r2SCAN gives Ir4AcB4 [P-1, No. 2] a theoretical density of 13.81 g/cc, a decomposition energy (negative if stable) of -29 meV per atom, an E_coh of 6.92 eV atom⁻¹ and a Fermi-level density of states of 0.25 per eV per atom. r²SCAN+rVV10 gives GaInBaO4 [Pnma, No. 62] a hydrogenic donor binding energy of 13.62 meV, an effective Bohr radius of a hydrogenic donor of 28.1 Å and a static permittivity ε_s in the screened Coulomb potential of a point charge of 18.9. HSE06 predicts that ThPbF8 [P-4, No. 81] has a calculated E_gap of 5.03 eV. r²SCAN+rVV10 gives the point defect Te_I in YLi3I6 [C2/m, No. 12] an emission FWHM at room temperature of 0.48 eV and a HR factor of the defect of 32.2. r2SCAN gives InZnCu3Mg [R3m, No. 160] a theoretical density of 7.52 g/cc, a decomposition energy (negative if stable) of -37 meV per atom, an E_coh of 3.05 eV atom⁻¹ and a Fermi-level density of states of 0.17 per eV per atom. r²SCAN+rVV10 gives the (210) surface of A15 Ti3Hg [Pm-3n] a surface energy per unit area of 2.35 J/m². r2SCAN predicts that MnCN2 [R-3m, No. 166] has a magnetic moment of 0.00 μB per atom. r²SCAN+rVV10 gives ZrLi2I6 [R-3, No. 148] a calculated E_gap of 2.00 eV. As measured, VK3O4 (I-42m) has a volume of 17.82 Å³/atom (diffraction). r2SCAN gives VK3O4 [Pnma, No. 62] a mean atomic volume of 18.1 Å3/atom. Experimentally, V5Si3 (I4/mcm) has a density of 5.32 g/cm³ (tetragonal, calculated from X-ray cell). r2SCAN gives V5Si3 [I4/mcm] a theoretical density of 5.48 g/cc, a decomposition energy (negative if stable) of -74 meV per atom, an E_coh of 5.29 eV atom⁻¹ and a Fermi-level density of states of 0.58 per eV per atom. r2SCAN predicts that SrGa4O7 [C2/c] has a magnetic moment of 0.00 μB per atom. vdW-DF-cx gives SnMgI4 [C2/m, No. 12] a formation energy of -0.78 eV atom⁻¹. r²SCAN+rVV10 gives Rh4Hg2B3 [Pmm2] a formation energy of -0.25 eV atom⁻¹. RPBE gives the (103) surface of ThCu2Si2 [I4/mmm] a RPBE activation energy for NH3 dissociation from the gas phase of 0.30 eV, a RPBE energy barrier for NH3 dissociation from the molecularly adsorbed state of 1.02 eV, a DFT-RPBE transition state energy for dissociative chemisorption of NH3 of 0.30 eV, a RPBE E_ads(NH3, molecular) of -0.72 eV and a RPBE dissociative adsorption energy of NH3 (adjacent fragments) of -0.41 eV. Our DFT code (PBEsol) gives Si: silicon with 1 B added and 3 Si removed, in charge state −2, structure d31079 an E − E_start of 0.05 eV. DD-r²SCANH with spin-orbit coupling gives Y2PoO2 [I4/mmm, No. 139] a DD-r2SCANH minimum direct gap minus fundamental gap of 0.71 eV. r2SCAN gives LaPtSb [F-43m] a mean atomic volume of 26.6 Å3/atom. r2SCAN gives AuNi2Mg3La3 [Pnma, No. 62] a mean atomic volume of 23.0 Å3/atom. HSE06 gives LiSbO3 [Pnna] a calculated E_gap of 4.24 eV. r2SCAN gives Nb2CsS4 [Pmm2, No. 25] a formation energy of -1.46 eV atom⁻¹. Our DFT code (r²SCAN) gives Ge, doped with 10^19.75 cm⁻³ Ga, grown at 750 °C a base-10 logarithm of the hole concentration per cm³ of 19.75, an acceptor level above the valence band maximum of 0.00847 eV and a chemical-potential supersaturation of -0.702 eV. Quantum ESPRESSO (PBE, equivalent core) predicts that the HO–Si(NH)–O–Si–CH3 surface dimer at +1.5% strain has a nitrogen 1s binding-energy shift ΔE_B of -1.07 eV and a Si(2p) core-electron binding energy shift at the right atom of 1.26 eV. r2SCAN predicts that Ru7La3B2 [R-3m, No. 166] has a maximum on-site magnetic moment of 0.35 μB, a magnetic polarization J of 0.15 T, an absolute DOS spin polarization at E_F of 19 % and an energy by which FM order is favored over the best competing order of 5 meV per magnetic atom. HSE06 predicts that Ca3Pb2Bi2O12 [R-3] has a calculated smallest direct band-gap energy E_g,dir of 2.75 eV.